With DFT-PBEsol, we obtain for CoSnPb (No. 127) (1 + 1 superlattice) an atomic volume of 19.0 A^3/atom. Calculations on AgIn2 (No. 194) with DFT (LDA) yield a density of states within about 0.4 eV of the Fermi energy of 0.357 states/eV per atom. With hybrid DFT (HSE06), we obtain for Co4Fe2AlGa (No. 123) (1 + 1 superlattice) a magnetic moment of 1.30 μ_B/atom. With DFT (r2SCAN), we obtain for TaNbPt (No. 69) a mass per unit volume of 14.71 g/cc, a mean nearest-neighbor separation of 2.685 angstrom, a cell length a of 5.183 angstrom, a lattice constant b of 8.968 angstrom, a unit-cell parameter c of 9.110 angstrom and a mean nearest-neighbour (NN) distance of platinum for a coordination number of 10 of 2.716 angstrom. Calculations on Sr2Y2Cu2SeSTe4 (No. 38) with MACE-MPA-0 (machine-learned potential) yield an atomic volume of 27.4 A^3/atom. With PET-OMat-S (machine-learned potential), we obtain for NbZnCd2 (No. 123) an atomic volume of 18.6 A^3/atom. With BEEF-vdW, we obtain for a freestanding sheet of Mn2Ga2Se5 (two layers, turned 180°, Se over a deeper Se) a density of states within about 0.2 eV of the Fermi energy of 0.204 states/eV per atom and a highest spin moment of any atom of 4.292 μB. With DFT (r2SCAN), we obtain for Cr3Si (trichromium silicide) (No. 223) a cell length a of 4.472 angstrom, a mass per unit volume of 6.833 g/cc, a mean nearest-neighbor separation of 2.302 angstrom and a mean nearest-neighbour (NN) distance of chromium for a coordination number of 14 of 2.599 angstrom. In the lab, it shows a = 4.56 Å (cubic) and a density of 6.4 g/cm³. With DFT (r2SCAN), we obtain for Nb2AgRuIr2Cu2 (No. 47) (2 + 2 superlattice) a mean nearest-neighbour (NN) distance of silver for a coordination number of 12 of 2.751 angstrom. With DFT-PBEsol, we obtain for Rh3Ir (No. 139) an atomic volume of 13.6 A^3/atom. With DFT-PBEsol, we obtain for Hf4GaGe (No. 127) (2 + 2 superlattice) an atomic volume of 19.1 A^3/atom. Calculations on LaYTa2O8 (No. 13) (2 + 2 superlattice) with SevenNet-0 (machine-learned potential) yield a compression modulus of 120 GPa. Calculations on W2B (ditungsten boride) (No. 140) with DFT-PBEsol yield an atomic volume of 12.1 A^3/atom. Experimentally, it has a volume of 12.26 Å³/atom (diffraction). With hybrid DFT (HSE06), we obtain for Cs2KCu3AsP (No. 160) a mass per unit volume of 4.255 g/cc, a mean nearest-neighbor separation of 2.761 angstrom, a cell length a of 6.297 angstrom, a unit-cell parameter c of 20.50 angstrom and a mean nearest-neighbour (NN) distance of cesium for a coordination number of 14 of 3.730 angstrom. With DFT (LDA), we obtain for PbSn2S2Te (No. 36) (remark: doubtful: it includes the strain energy of another functional's geometry) a formation energy from the elements of -0.41 eV per atom. Calculations on CuIrAl10 (No. 47) (2 + 2 superlattice) with DFT-PBEsol yield a formation energy from the elements of -0.19 eV per atom. With BEEF-vdW, we obtain for V4PdIn (No. 65) a density of states within about 0.4 eV of the Fermi energy of 0.980 states/eV per atom. Calculations on MgPb2SnSe2S2 (No. 11) (2 + 2 superlattice) with SCAN+rVV10 (remark: doubtful: it includes the strain energy of another functional's geometry) yield a formation energy from the elements of -0.76 eV per atom. With DFT-PBEsol, we obtain for SnGeO4 (No. 119) (1 + 1 superlattice) an atomic volume of 12.2 A^3/atom. With MACE-MPA-0 (machine-learned potential), we obtain for Fe4MnCoPt4Ni2 (No. 99) (1 + 1 superlattice) a formation energy from the elements of -0.13 eV per atom. Calculations on BaTiS3 (barium titanium sulfide) (No. 221) with TM yield a density of states within about 0.4 eV of the Fermi energy of 0.243 states/eV per atom. Calculations on TaPtSe4 (No. 164) (2 + 2 superlattice) with r²SCAN+D3(BJ) yield a formation energy from the elements of -0.65 eV per atom. With hybrid DFT (HSE06), we obtain for MgGeSbAs (No. 24) (1 + 1 superlattice) a mass per unit volume of 4.390 g/cc, a mean nearest-neighbor separation of 2.552 angstrom, a cell length a of 6.108 angstrom, a lattice constant b of 6.249 angstrom, a unit-cell parameter c of 11.64 angstrom and a mean nearest-neighbour (NN) distance of arsenic for a coordination number of 4 of 2.559 angstrom. Calculations on CrFe2Ru (No. 119) with PBEsol+DMFT yield a largest paramagnetic-state d-shell local moment at long times of 0.774 μB, a largest instantaneous d-electron local moment of 2.067 μB and a ratio of the quasiparticle effective mass to the band mass of 1.846.